First-principles data

r²SCAN gives nickel(II) chromate in Cmmm a cell volume per atom of 9 Å³/atom. As measured, NiCrO4 (Cmcm) has a volume of 11.57 Å³/atom (diffraction).
r²SCAN gives MoWTl2O8 in P3 a r2SCAN electronic dielectric constant of 3.73.
r²SCAN gives Al5FeZr in P4/mmm an E_f of -0.4 eV atom⁻¹.
r2SCAN+U predicts that spinel zinc iron oxide has a mass per unit volume of 5.31 g/cm^3 and a formation energy ΔE_cp relative to the most competing phases of 0 meV/atom. As measured, it has a density of 5.33 g/cm³ (spinel, specific gravity).
r²SCAN predicts that Li2In3 in I41/amd has a minimum ħω_p over polarizations of 4.91 eV, a solar absorption efficiency of a flat surface of 43 %, a −ε′/ε″ (532 nm) of 0.00, a reflectivity at 532 nm of 47 %, a visible light transmission (VLT) at 10 nm film thickness of 29 % and a polarization contrast in reflectance at 532 nm of 5 points.
r²SCAN gives RbCsC2 in Pnma a total magnetic moment per atom of 0.0 μB per atom.
r²SCAN gives Pd3Ti4Si4 in Pm a signed spin polarisation of the current (majority +, minority −) of 0.0 %, a minimum plasma frequency over all directions of 1.13 eV, a max. eigenvalue of the ω_p tensor of 1.33 eV, a ρλ of 54.8 10⁻¹⁶ Ω m², a best-axis resistivity scaling figure of merit ρ_0 × λ of 49.8 10⁻¹⁶ Ω m² and a ρ × λ (worst-case axis) of 62.9 10⁻¹⁶ Ω m².
r²SCAN predicts that Sm3ZnC in Pm-3m has a cell volume per atom of 25 Å³/atom.